Calculated properties

P substituting for O (6-fold site) in Li3Fe3TeO8 (R-3m) (6.25% P) was studied in DFT-PBEsol, where its lattice parameter a equals 6.052 angstrom, its c-axis lattice parameter equals 15.10 angstrom, its ⟨d⟩ from the doped site to its 6 NNs equals 2.336 angstrom and its change in cell volume per atom equals 3.341 %.
Within DFT (LDA), trigonal Ti₂HfCN₂ (P-3m1) is found to have a lattice parameter a of 3.068 angstrom and a c-axis lattice parameter of 7.409 angstrom.
A Si dopant on an As site (Si(As)) (site 2 of 3) in rhombohedral ordered GaAs₀.₇₅Sb₀.₂₅ (R3m) (1 in 12) was studied in DFT (r2SCAN), where its lattice parameter a equals 4.075 angstrom, its c-axis lattice parameter equals 40.28 angstrom, its ⟨d⟩ from the doped site to its 4 NNs equals 2.389 angstrom and its change in cell volume per atom equals -0.528 %.
Within PBE+D3(BJ), rhombohedral Sb₂STe₂ (R3m) is found to have a lattice parameter a of 4.142 angstrom and a c-axis lattice parameter of 29.01 angstrom.
Within DFT-PBE, a Cl dopant on a S site (Cl(S)) (next to 2 Hf and 1 Zr) in a sheet of ordered Hf₀.₅Zr₀.₅STe (1 in 12) is found to have a lattice parameter a of 3.821 angstrom, a lattice constant b of 6.602 angstrom, a separation of the outermost nuclei along the surface normal of 3.294 angstrom, a ⟨d⟩ from the doped site to its 3 NNs of 2.743 angstrom and a change in the in-plane area per atom of 1.098 %.
Within DFT-PBEsol, monoclinic ordered Sr₀.₅Ca₀.₅ZrAl₄ (Cm) is found to have a lattice parameter a of 9.426 angstrom, a lattice constant b of 5.442 angstrom and a c-axis lattice parameter of 9.575 angstrom.
A Hg dopant on an In site (Hg(In)) (next to 1 In and 3 Se) in trigonal ordered In₀.₅Ga₀.₅S₀.₇₅Se₀.₂₅ (P3m1) (under +1.5% of biaxial strain in the (0001) plane, 1 in 8) was studied in PBE+D3(BJ), where its lattice parameter a equals 3.821 angstrom, its c-axis lattice parameter equals 15.78 angstrom, its ⟨d⟩ from the doped site to its 4 NNs equals 2.713 angstrom and its change in cell volume per atom equals -0.930 %.
Within DFT-PBEsol, an Ag dopant on a Ni site (Ag(Ni)) (site 1 of 4) in monoclinic ordered TiNiGe₀.₂₅Si₀.₇₅ (Pm) (12.5% Ag) is found to have a lattice parameter a of 6.154 angstrom, a lattice constant b of 3.674 angstrom, a c-axis lattice parameter of 7.062 angstrom, a ⟨d⟩ from the doped site to its 12 NNs of 2.694 angstrom and a change in cell volume per atom of 2.478 %.
Within PBE+D3(BJ), triclinic ordered Sb₂Se₁.₅Te₁.₅ (P1) is found to have a lattice parameter a of 4.148 angstrom, a lattice constant b of 7.184 angstrom and a c-axis lattice parameter of 9.965 angstrom.
Ga substituting for Si (next to 1 Ge, 4 Si and 5 W) in W3Ge2Si4 (C2/m) (25% Ga) was studied in DFT-PBEsol, where its lattice parameter a equals 12.22 angstrom, its lattice constant b equals 4.583 angstrom, its c-axis lattice parameter equals 4.640 angstrom, its ⟨d⟩ from the doped site to its 10 NNs equals 2.670 angstrom and its change in cell volume per atom equals 1.847 %.
Zr5Al2C3 (C2/m) was studied in DFT (r2SCAN), where its lattice parameter a equals 5.767 angstrom, its lattice constant b equals 3.329 angstrom and its c-axis lattice parameter equals 17.36 angstrom.
Within DFT (r2SCAN), an Ag dopant on a Ru site (Ag(Ru)) (next to 8 Ru and 4 Ta) in tetragonal ordered Ta₀.₅Nb₀.₅Ru₃ (P4/mmm) (1 in 24) is found to have a lattice parameter a of 3.890 angstrom, a c-axis lattice parameter of 7.737 angstrom, a ⟨d⟩ from the doped site to its 12 NNs of 2.790 angstrom and a change in cell volume per atom of 0.518 %.
Within DFT (r2SCAN), a Cd dopant on an In site (Cd(In)) in orthorhombic In₂Ga₄P₃Sb₃ (Pmm2) (1 in 4) is found to have a lattice parameter a of 4.062 angstrom, a lattice constant b of 12.83 angstrom, a c-axis lattice parameter of 5.941 angstrom, a ⟨d⟩ from the doped site to its 4 NNs of 2.706 angstrom and a change in cell volume per atom of -1.083 %.
Within DFT-PBE, Y substituting for Sc in ScFe2 (Fd-3m) (1 in 8) is found to have a lattice parameter a of 7.010 angstrom, a ⟨d⟩ from the doped site to its 16 NNs of 2.970 angstrom and a change in cell volume per atom of 1.655 %.
tetragonal ZrCuSiP (P4/nmm) was studied in DFT-PBEsol, where its lattice parameter a equals 3.563 angstrom, its c-axis lattice parameter equals 9.359 angstrom, its density equals 5.977 g/cm³, its ⟨dNN⟩ equals 2.501 angstrom and its smallest interatomic separation equals 2.404 angstrom. Experiment gives ZrCuSiP (P4/nmm) a = 3.566, c = 9.421 Å (powder X-ray diffraction).
A Ce dopant on an Al site (Ce(Al)) (site 3 of 3) in rhombohedral ordered In₀.₅Al₁.₅O₃ (R3) (1 in 12) was studied in DFT-PBEsol, where its lattice parameter a equals 5.077 angstrom, its c-axis lattice parameter equals 13.51 angstrom, its ⟨d⟩ from the doped site to its 6 NNs equals 2.249 angstrom and its change in cell volume per atom equals 6.039 %.